GGA-PBE predicts that LiBiTe2 (space group R-3m) has a lowest q = 0 optical phonon frequency ν_opt (minus sign if imaginary) of 48.14 cm^-1.
Tersoff (force field) predicts that SiC2 (space group P-3m1) ((0001) in-plane biaxial strain of -1%) has a lowest q = 0 optical phonon frequency ν_opt (minus sign if imaginary) of 263.9 cm^-1.
Experimentally, Ge3N4 (Fd-3m) has a refractive index of 2.4 (Brillouin scattering combined with laser ultrasonics). GGA-PBE gives phenacite-type Ge3N4 a lowest q = 0 optical phonon frequency ν_opt (minus sign if imaginary) of 105.3 cm^-1, an average ε_∞ of 5.259 and a long-wavelength index of refraction (isotropic average) of 2.293.
rev-vdW-DF2 predicts that BeBr2 (space group Ibam) has a lowest q = 0 optical phonon frequency ν_opt (minus sign if imaginary) of 52.28 cm^-1.
GGA-PBE predicts that Al2O2Se (space group I4/mmm) has a lowest q = 0 optical phonon frequency ν_opt (minus sign if imaginary) of -103.6 cm^-1.
GGA-PBEsol gives TaWAs2 (space group Pmm2) (-3.6% biaxial strain in the (100) plane) a lowest q = 0 optical phonon frequency ν_opt (minus sign if imaginary) of 72.22 cm^-1.
PET-OMat-S (machine-learned potential) gives InBP2 (space group R3m) a lowest q = 0 optical phonon frequency ν_opt (minus sign if imaginary) of 108.4 cm^-1.
PET-MAD-S 1.6 (machine-learned potential) gives ZrSiC2 (space group P3m1) a lowest q = 0 optical phonon frequency ν_opt (minus sign if imaginary) of 76.12 cm^-1.
EAM (force field) gives Fe2CoPtNi4 (space group Pmmm) a lowest q = 0 optical phonon frequency ν_opt (minus sign if imaginary) of 109.5 cm^-1.
GGA-PBE gives CuPt-ordered GaInAs2 a lowest q = 0 optical phonon frequency ν_opt (minus sign if imaginary) of 48.88 cm^-1.
Measurements on ZrO2 (phase not stated) find an electronic permittivity of 4.8 (from refractive index squared) and a refractive index of 2.2 (at 633 nm). GGA-PBEsol gives ZrO2 (space group Pca2_1) a lowest q = 0 optical phonon frequency ν_opt (minus sign if imaginary) of 124.6 cm^-1, an average ε_∞ of 5.524 and a long-wavelength index of refraction (isotropic average) of 2.350.
SevenNet-l3i5 (machine-learned potential) gives K2PbSnO3 (space group C2) a lowest q = 0 optical phonon frequency ν_opt (minus sign if imaginary) of 52.54 cm^-1.
GGA-PBEsol predicts that InGaP2 (space group R3m) (in the InGaAs2 lattice) has a lowest q = 0 optical phonon frequency ν_opt (minus sign if imaginary) of 68.60 cm^-1.
r²SCAN gives Al2ScN3 (space group P3m1) (+4.5% uniaxial strain parallel to [1-100]) a lowest q = 0 optical phonon frequency ν_opt (minus sign if imaginary) of 87.02 cm^-1, an average ε_∞ of 5.085 and a long-wavelength index of refraction (isotropic average) of 2.255.
r2SCAN+D3(BJ) gives Al2PAs (space group R3m) a lowest q = 0 optical phonon frequency ν_opt (minus sign if imaginary) of 94.82 cm^-1.
GGA-PBEsol gives RuIrGeSi (space group P4mm) ((001) in-plane biaxial strain of +1%) a lowest q = 0 optical phonon frequency ν_opt (minus sign if imaginary) of 55.34 cm^-1.